* YNbRh2Sb2 [#31]: r2SCAN + spin-orbit coupling valence spin splitting 0.00 meV, valence spin splitting coefficient α 0.14 eV Å, conduction spin splitting 51 meV, conduction spin splitting coefficient α 0.63 eV Å
* CrCoAl5 [#123]: DFT (r2SCAN) net magnetic moment 0.48 μB per atom
* Bi5O7F [#12]: r2SCAN+rVV10 mean Bader charge (Bi) 1.90 e, mean Bader charge (O) -1.24 e, mean Bader charge (F) -0.85 e
* Y2BeO4 [#62]: r2SCAN shifted to the HSE06 gap refractive index at 589 nm (along a) 1.85, refractive index at 589 nm (along b) 1.87, refractive index at 589 nm (along c) 1.84
* CaIrGe2 [#63]: DFT (r2SCAN) field gradient Vzz (Ca) 1.65 ×10²¹ V/m², field gradient's asymmetry (Ca) 0.02, quadrupole coupling size (Ca) 1.63 MHz, highest NQR line (Ca) 0.349 MHz
* La15FeGe9 [#186]: DFT (r2SCAN) field gradient Vzz (Fe) -7.48 ×10²¹ V/m², field gradient's asymmetry (Fe) 0.00
* YRu2IrC [#123]: DFT (r2SCAN) absorption of a small sphere in water (400 to 700 nm) 9.3 μm²/μm³, absorption of a small sphere in water (700 to 1350 nm) 5.7 μm²/μm³
* K2AgPSe4 [#70]: r2SCAN+rVV10 shifted to the HSE06 gap refractive index at 589 nm (along a) 2.43, refractive index at 589 nm (along b) 2.29, refractive index at 589 nm (along c) 2.28
* Sc2SiO5 (scandium monosilicate) [#141]: DFT (r2SCAN) field gradient Vzz (Sc) -2.47 ×10²¹ V/m², field gradient's asymmetry (Sc) 0.68, quadrupole coupling size (Sc) 13.1 MHz, highest NQR line (Sc) 2.67 MHz, field gradient Vzz (Si) 1.49 ×10²¹ V/m², field gradient's asymmetry (Si) 0.00
* ZrTaMo [#74]: DFT (r2SCAN) quadrupole coupling size (Ta) 470 MHz, highest NQR line (Ta) 94.4 MHz, field gradient Vzz (Mo) 4.53 ×10²¹ V/m², field gradient's asymmetry (Mo) 0.36, quadrupole coupling size (Mo) 2.41 MHz, highest NQR line (Mo) 0.705 MHz
* ScHfBi [I4/mmm]: DFT (r2SCAN) permittivity at 633 nm (ε1) 1.0, permittivity at 633 nm (ε2) 14
* B19 VPt: DFT (r2SCAN) volume 14.3 Å³ per atom [measured: VPt (P4/mmm): volume 14.08 Å³/atom (diffraction)]
* RbLiInBr3 [#11]: r2SCAN+rVV10 shifted to the HSE06 gap refractive index at long wavelengths 1.82, electronic permittivity 3.31, refractive index at 589 nm 1.88, birefringence at long wavelengths 0.042, birefringence at 589 nm 0.052, Abbe number 18
* Ca6IrPt [#163], 193Ir Mössbauer parameters: DFT (r2SCAN) isomer shift against Ir metal (Ir) 2.75 mm/s
* kesterite-type CZGeS: hybrid DFT (HSE06) calculated least direct gap 1.91 eV, calculated band gap with spin-orbit coupling 1.90 eV [measured: band gap 2.25 eV (single crystal, spectroscopic ellipsometry at room temperature), band gap 2.07 eV (300 K, optical transmission)]
* V8Cr2Mn [C2/m]: DFT (r2SCAN) formation energy -0.03 eV per atom